Simulation summary

Within HSE06 hybrid DFT, trigonal Li2TcF6 (P-31m) is found to have a calculated minimum direct band gap of 4.49 eV.

Ra2MnF6 (P-3m1) was studied in r²SCAN+U, where its calculated minimum direct band gap equals 4.47 eV and its calculated Eg^SOC equals 4.48 eV.

trigonal LiSbTeO6 (P-31c) was studied in HSE06 hybrid DFT, where its calculated minimum direct band gap equals 4.54 eV, its calculated Eg^SOC equals 4.33 eV and its calculated minimum direct band gap with spin-orbit coupling equals 4.55 eV.

orthorhombic BaNp2S4 (Cmcm) was studied in HSE06 hybrid DFT, where its calculated minimum direct band gap equals 0.55 eV.

Within HSE06 hybrid DFT, orthorhombic Rb2As2P (Fmmm) is found to have a calculated minimum direct band gap of 1.03 eV and a calculated Eg^SOC of 1.03 eV.

Within HSE06 hybrid DFT, orthorhombic Rb2Ag2VTe4 (C222) is found to have a calculated minimum direct band gap of 0.86 eV.

Bi4V2O11 (C2) was studied in HSE06 hybrid DFT, where its calculated minimum direct band gap equals 2.74 eV, its calculated Eg^SOC equals 2.73 eV and its calculated minimum direct band gap with spin-orbit coupling equals 2.78 eV.

Within r2SCAN meta-GGA, orthorhombic Nd2ThS5 (Pnma) (remark: 4f levels left out) is found to have a calculated minimum direct band gap of 1.76 eV, a calculated Eg^SOC of 1.68 eV and a calculated minimum direct band gap with spin-orbit coupling of 1.68 eV.

Within HSE06 hybrid DFT, hexagonal Ca2AsP (P-6m2) is found to have a calculated minimum direct band gap of 0.77 eV and a calculated Eg^SOC of 0.71 eV.

tetragonal Fr3Ca2H7 (I4/mmm) was studied in HSE06 hybrid DFT, where its calculated minimum direct band gap equals 3.75 eV, its calculated Eg^SOC equals 3.70 eV and its calculated minimum direct band gap with spin-orbit coupling equals 3.70 eV.

hexagonal CsTmS2 (P63/mmc) was studied in HSE06 hybrid DFT (remark: 4f levels left out), where its calculated minimum direct band gap equals 3.85 eV.

ReTe2Cl4 (I-4) was studied in r²SCAN+rVV10, where its calculated minimum direct band gap equals 2.39 eV and its calculated Eg^SOC equals 2.13 eV.

triclinic Fe2P2O7 (P-1) was studied in HSE06 hybrid DFT, where its calculated minimum direct band gap equals 4.24 eV.

Within HSE06 hybrid DFT, monoclinic Tl2CdUBr8 (P2/m) is found to have a calculated minimum direct band gap of 2.80 eV.

Within HSE06 hybrid DFT, Li2CuF4 (P4122) is found to have a calculated minimum direct band gap of 5.05 eV.

In the lab, BiB3O6 (C2) shows a band gap of 4.55 eV (single crystal). orthorhombic BiB3O6 (Pca21) was studied in HSE06 hybrid DFT, where its calculated minimum direct band gap equals 5.46 eV, its calculated Eg^SOC equals 4.29 eV and its calculated minimum direct band gap with spin-orbit coupling equals 4.34 eV.